Simulation summary

Au₅Cd₄ in I4/mmm, #139 was studied in OFR2, where its near-Fermi-level density of states (DOS, window half-width ≈ 0.2 eV) equals 0.297 states/eV per atom.
Within PBEsol+DMFT, Ba₂Ti₂O₅ in Pmmm, #47 is found to have a largest persistent d-electron local moment in the paramagnet of 0.472 μ_B, a highest instantaneous on-site magnetic moment of the d electrons of 1.343 μ_B and a quasi-particle mass in units of the bare band mass of 1.877.
Within DFT (r2SCAN), Ti5Au7 in C2/m is found to have a near-Fermi-level density of states (DOS, window half-width ≈ 0.4 eV) of 0.646 states/eV per atom, a spin polarization near the Fermi level of 21.68 % and a highest spin moment of any atom of 0.807 μ_B.
Within vdW-DF-C09, KNiO₆I in P312, #149 (+2.4% [0001] uniaxial strain, lateral dimensions fixed) is found to have a strain energy Es of 1.373 meV/atom and a uniaxial stress σ (positive in tension) of 1.230 GPa.
marcasite FeS₂ (+2.4% [010] uniaxial strain, lateral dimensions fixed) was studied in optB88-vdW (remark: doubtful), where its direction-averaged hole mass mh (harmonic mean) equals 0.895 mₑ.
Within MACE-MPA-0 (machine-learned potential), Hf₃Fe₄In in R-3m, #166 is found to have a compression modulus of 138 GPa.
Within rVV10, C6H6 in Pbca (+2.25% biaxial strain in the (010) plane, other dimensions held) (remark: doubtful: the cell isn't fully relaxed) is found to have a me* of 1.80 mₑ.
Pt2NiCu9 in Cmmm (+1.5% biaxial strain in the (001) plane) was studied in DFT-PBEsol, where its near-Fermi-level density of states (DOS, window half-width ≈ 0.4 eV) equals 0.591 states/eV per atom, its strain energy Es equals 1.904 meV/atom and its average in-plane stress (σxx + σyy)/2 (tensile > 0) equals 1.695 GPa.
Within hybrid DFT (HSE06), HfO₂ in Pmn2₁, #31 is found to have a lattice constant a of 3.428 Å, a b-axis lattice constant of 5.158 Å, a lattice parameter c of 3.780 Å, a ρ of 10.46 g/cm³, an average nearest-neighbor distance ⟨dNN⟩ of 2.074 Å and a shortest Hf nearest-neighbour distance of 2.065 Å. Measurements on HfO2 (phase not stated) find a density of 10.2 g/cm³.
Within hybrid DFT (HSE06), Rb₂NiF₅ in P4/mmm, #123 (in the ferromagnetic phase) is found to have a magnetic moment of 0.1 μB/atom.
Sr₄Au₃Sb in I4/mmm, #139 (+2% biaxial (001) strain at constant perpendicular cell length) was studied in DFT-PBEsol, where its near-Fermi-level density of states (DOS, window half-width ≈ 0.2 eV) equals 0.561 states/eV per atom, its strain energy Es equals 6.836 meV/atom and its average in-plane stress (σxx + σyy)/2 (tensile > 0) equals 1.849 GPa.
FeCo3Al2 in P4/mmm (+0.5% uniaxial strain along [001]) was studied in PBEsol+DMFT, where its largest persistent d-electron local moment in the paramagnet equals 2.522 μ_B and its highest instantaneous on-site magnetic moment of the d electrons equals 2.748 μ_B.
TaFeGa5 in P4/mmm (-1.5% biaxial strain in the (001) plane) was studied in DFT (r2SCAN), where its lattice constant a equals 3.977 Å, its lattice parameter c equals 6.604 Å, its ρ equals 9.306 g/cm³, its average nearest-neighbor distance ⟨dNN⟩ equals 2.503 Å, its shortest Ta nearest-neighbour distance equals 2.812 Å and its longest Ta–neighbour distance in the first coordination sphere equals 2.817 Å.
Sc₂PdSb₃ in P-4m2, #115 ((001) biaxial strain, ε = -0.75%) was studied in HSEsol, where its near-Fermi-level density of states (DOS, window half-width ≈ 0.2 eV) equals 0.424 states/eV per atom.
FeCo2In in P4/mmm was studied in MACE-MPA-0 (machine-learned potential), where its mean atomic volume equals 14 Å³/atom. Experiment gives FeCo2In (Fm-3m) a volume of 11.67 Å³/atom (diffraction).
Cs₄CdBi₂Cl₁₂ in R-3m, #166 was studied in MS0, where its E_f equals -1.6 eV per atom.
CH₇P₇S₄ in Pc, #7 was studied in rVV10, where its compression modulus equals 14 GPa.
Within r2SCAN+D3(BJ), Nb2MoWS6Se2 in P1 (-3% biaxial strain in the (001) plane) is found to have a calculated energy gap of 0.0 eV.
CsHgN₃O₆ in R3, #146 was studied in DFT-PBEsol (remark: doubtful), where its direction-averaged hole mass mh (harmonic mean) equals 1.287 mₑ.
CdGeTeO₆ in P312, #149 was studied in DFT (r2SCAN), where its direction-averaged hole mass mh (harmonic mean) equals 1.192 mₑ, its Hill-averaged shear modulus GH equals 61.45 GPa, its Young's modulus E in the Hill approximation equals 160.7 GPa, its elastic tensor component C11 equals 309.8 GPa and its elastic tensor component C12 equals 143.3 GPa.
Within DFT-PBEsol, Pb₂LiCuS₂F₂ in P-4m2, #115 (-3.6% biaxial (001) strain at constant perpendicular cell length) is found to have a direction-averaged hole mass mh (harmonic mean) of 0.843 mₑ, a strain energy Es of 26.88 meV/atom and an average in-plane stress (σxx + σyy)/2 (tensile > 0) of -7.344 GPa.
Within PBEsol+D3(BJ), Cs₂InBr₅ in P4/mmm, #123 is found to have a me* of 0.54 mₑ.
Within DFT-PBEsol, Ta₃Nb₄ in I4/mmm, #139 is found to have a near-Fermi-level density of states (DOS, window half-width ≈ 0.2 eV) of 1.472 states/eV per atom, a Hill-averaged shear modulus GH of 51.43 GPa, a Young's modulus E in the Hill approximation of 141.7 GPa, an elastic tensor component C11 of 278.6 GPa, an elastic tensor component C12 of 150.3 GPa and an elastic tensor component C13 of 150.5 GPa.
Within DFT-PBEsol, SrCr₄Se₈ in R-3m, #166 (without spin polarization) is found to have a near-Fermi-level density of states (DOS, window half-width ≈ 0.4 eV) of 1.242 states/eV per atom and an energy relative to the FM-initialized state of 576.0 meV per Cr atom.
Within DFT (r2SCAN), Heusler TiCo2Al in Fm-3m (+3% uniaxial strain along [001], other dimensions held) is found to have a near-Fermi-level density of states (DOS, window half-width ≈ 0.2 eV) of 0.304 states/eV per atom, a mean Fermi speed of 4.323 10⁵ m/s, a spin polarization near the Fermi level of 96.98 %, a highest spin moment of any atom of 0.851 μ_B, a strain energy Es of 9.928 meV/atom and a uniaxial stress σ (positive in tension) of 8.354 GPa. In the lab, unstrained TiCo2Al (Fm-3m) shows an ordered moment of 0.35 μB (for Co).
HfGe₃ in Cmcm, #63 was studied in DFT (r2SCAN), where its near-Fermi-level density of states (DOS, window half-width ≈ 0.2 eV) equals 0.268 states/eV per atom.
Cs3H2F in Cmcm was studied in PET-MAD-S 1.6 (machine-learned potential), where its E_f equals -1.1 eV per atom.
Within DFT-PBEsol, Ti₂Co₄GaAl in I-4m2, #119 is found to have a near-Fermi-level density of states (DOS, window half-width ≈ 0.4 eV) of 0.703 states/eV per atom, a spin polarization near the Fermi level of 15.00 %, a highest spin moment of any atom of 0.454 μ_B and an energy measured from that of the P4/mmm ordering with an unlike-pair fraction of 100% of 96.94 meV/atom.
Cs₂AgGeBr₅Cl in I4mm, #107 was studied in DFT-PBEsol, where its near-Fermi-level density of states (DOS, window half-width ≈ 0.2 eV) equals 0.119 states/eV per atom, its Hill-averaged shear modulus GH equals 13.69 GPa, its Young's modulus E in the Hill approximation equals 35.81 GPa, its elastic tensor component C11 equals 47.30 GPa, its elastic tensor component C12 equals 25.55 GPa and its elastic tensor component C13 equals 20.69 GPa.
Fe₃Zn in I4/mmm, #139 was studied in DFT (LDA), where its magnetic moment equals 1.7 μB/atom.
NaHoO2 in R-3m was studied in HSEsol, where its calculated energy gap equals 5.2 eV.
InAl₃BAs₅ in Cm, #8 was studied in hybrid DFT (HSE06), where its calculated Eg (direct) equals 1.543 eV and its direction-averaged hole mass mh (harmonic mean) equals 0.230 mₑ.